Simulation summary

## ordered MgS₀.₅Te₀.₅ in P3m1, no. 156, +2.25% equibiaxial strain in (0001)
HSE results
remark: without LO-TO splitting
highest zone-center phonon: 342 cm⁻¹

## LiCuGa₂Se₄ in I4̄2m, no. 121, +0.5% [100] uniaxial strain
r²SCAN results
remark: without LO-TO splitting
highest zone-center phonon: 379 cm⁻¹

## RbCoF6 in R-3m
PET-OMat-S (machine-learned potential) results
remark: without LO-TO splitting
highest zone-center phonon: 568 cm⁻¹

## Co₇Al in Fm3̄m, no. 225, +1.5% [001] uniaxial strain
r²SCAN results
remark: without LO-TO splitting
highest zone-center phonon: 379 cm⁻¹

## K4ZnSb2 in R-3m
GGA-PBEsol results
remark: without LO-TO splitting
highest zone-center phonon: 282 cm⁻¹

## ordered CdSnAs₀.₅Sb₁.₅ in C2, no. 5, +1.5% [100] uniaxial strain
SevenNet-l3i5 (machine-learned potential) results
remark: without LO-TO splitting
highest zone-center phonon: 183 cm⁻¹

## Hf₃PbO₈ in Immm, no. 71, -2% equibiaxial strain in (001)
GGA-PBEsol results
remark: without LO-TO splitting
highest zone-center phonon: 798 cm⁻¹

## Ti₃TaIr₂ in Cmmm, no. 65
PET-OMAD-S (machine-learned potential) results
remark: without LO-TO splitting
highest zone-center phonon: 283 cm⁻¹

## ordered Mg₀.₅Zn₀.₅Se in Pmn2₁, no. 31, cell parameters taken from MgCdSe₂
PET-OMAD-S (machine-learned potential) results
remark: without LO-TO splitting
highest zone-center phonon: 247 cm⁻¹

## Hf₂N₂S in I4/mmm, no. 139
PET-OMAD-S (machine-learned potential) results
remark: without LO-TO splitting
highest zone-center phonon: 647 cm⁻¹

## TiIn in P4/mmm, no. 123
HSE results
remark: without LO-TO splitting
highest zone-center phonon: 236 cm⁻¹

## PbSnSSe in P2/m, no. 10, -1% [100] uniaxial strain
GAM results
remark: without LO-TO splitting
highest zone-center phonon: 185 cm⁻¹

## ordered Cd₀.₇₅Zn₀.₂₅O in P4̄3m, no. 215, +1% equibiaxial strain in (110)
WC results
remark: without LO-TO splitting
highest zone-center phonon: 504 cm⁻¹

## Au2RuBr6 in R-3, on the lattice of Ag2RuBr6
r2SCAN+rVV10 results
remark: without LO-TO splitting
highest zone-center phonon: 226 cm⁻¹

## SiO₂ in P2₁/c, no. 14, -1.5% equibiaxial strain in (100)
r²SCAN results
remark: without LO-TO splitting
highest zone-center phonon: 1221 cm⁻¹
measured: unstrained SiO2 (rutile (stishovite), P42/mnm): highest zone-centre phonon 967 cm⁻¹ (Raman scattering)

## TlHI₂ in C2/c, no. 15
rVV10 results
remark: without LO-TO splitting
highest zone-center phonon: 645 cm⁻¹

## Cs₃TlF₄ in R3m, no. 160, -2% equibiaxial strain in (0001)
PET-MAD-S 1.6 (machine-learned potential) results
remark: without LO-TO splitting
highest zone-center phonon: 226 cm⁻¹

## Na₂ScO₆Br in R3̄, no. 148, cell parameters taken from Na₂ScO₆I
rVV10 results
remark: without LO-TO splitting
highest zone-center phonon: 572 cm⁻¹

## NbVCN in P-6m2
PET-OMat-S (machine-learned potential) results
remark: without LO-TO splitting
highest zone-center phonon: 624 cm⁻¹

## Ca3PdAg2 in P4/mmm
HSE results
remark: without LO-TO splitting
highest zone-center phonon: 210 cm⁻¹

## ordered Cd₀.₄Zn₀.₆S₀.₄Se₀.₆ in R3m, no. 160, -2% equibiaxial strain in (112̄0)
Stillinger-Weber (force field) results
remark: without LO-TO splitting
highest zone-center phonon: 438 cm⁻¹

## BaPd₂P₄ in I4/mmm, no. 139
PET-OMat-S (machine-learned potential) results
remark: without LO-TO splitting
highest zone-center phonon: 449 cm⁻¹

## InGaPSb in P3m1
LDA results
remark: without LO-TO splitting
highest zone-center phonon: 341 cm⁻¹

## ordered In₀.₂Ga₀.₈P₀.₆Sb₀.₄ in R3m, no. 160
SevenNet-l3i5 (machine-learned potential) results
remark: without LO-TO splitting
highest zone-center phonon: 349 cm⁻¹